DFT results

Formula; Space group; Case; Functional; Remark; Result; measured
FeAl (iron monoaluminide); No. 74; at p = 6 GPa; AM05; -; "density of electronic states g(E) within roughly 0.2 eV on either side of the Fermi level 0.825 states/eV per atom; average Fermi velocity 1.741 10⁵ m/s; largest atomic spin magnetic moment 0.000 Bohr magnetons"; FeAl (Pm-3m) at ambient pressure: ordered moment = 0 μB (for Fe)
Ba1 Cd1 F6 Sr1; No. 44; -; PET-MAD-S 1.6 (machine-learned potential); -; mean atomic volume 16.2 Å³/atom; -
Sr5S4Se; C2/m; -; PBEsol; -; bulk modulus 51 GPa; -
Ag6 Ca3 Ga2 Sr1; No. 160; -; r2SCAN; -; "volumetric mass density 6.273 g/cm^3; nearest-neighbor distance averaged over all atoms 2.964 Å; unit-cell parameter a 5.771 Å; c-axis length 27.39 Å; average of the 6 shortest interatomic distances from the Ag site 2.865 Å"; -
Ag1 S2 Sc1; No. 115; -; PBEsol; -; bulk modulus 65 GPa; -
Br1 F2 Rb1; No. 166; in the unit cell of KBrF2; DD-RSH-CAM; doubtful: a control may not isolate what it is meant to, or may not be quite as described; calculated E_g (direct) 7.704 eV; -
Br3 Cl2 I1 In2 Mg2; No. 69; -; MACE-MPA-0 (machine-learned potential); -; bulk modulus 30 GPa; -
Ge1 Si1 Sn2; No. 24; -; PBEsol; -; calculated bandgap energy 0.00 eV; -
Ag1 Pd2 Sc1; No. 123; -; PBEsol; -; θ_D from elastic constants 335.9 K; -
Al1 Mo1 V2; No. 71; -; r2SCAN; -; density of electronic states g(E) within roughly 0.4 eV on either side of the Fermi level 1.044 states/eV per atom; -
Nb5Si; Cmmm; -; HSE06; -; mean atomic volume 17.0 Å³/atom; -
PbGe2SSeTe; I4mm; on the lattice of Sn2PbSSeTe; r2SCAN; -; lowest Γ-point phonon frequency excluding acoustic modes (imaginary reported as negative) -123.2 cm-1; -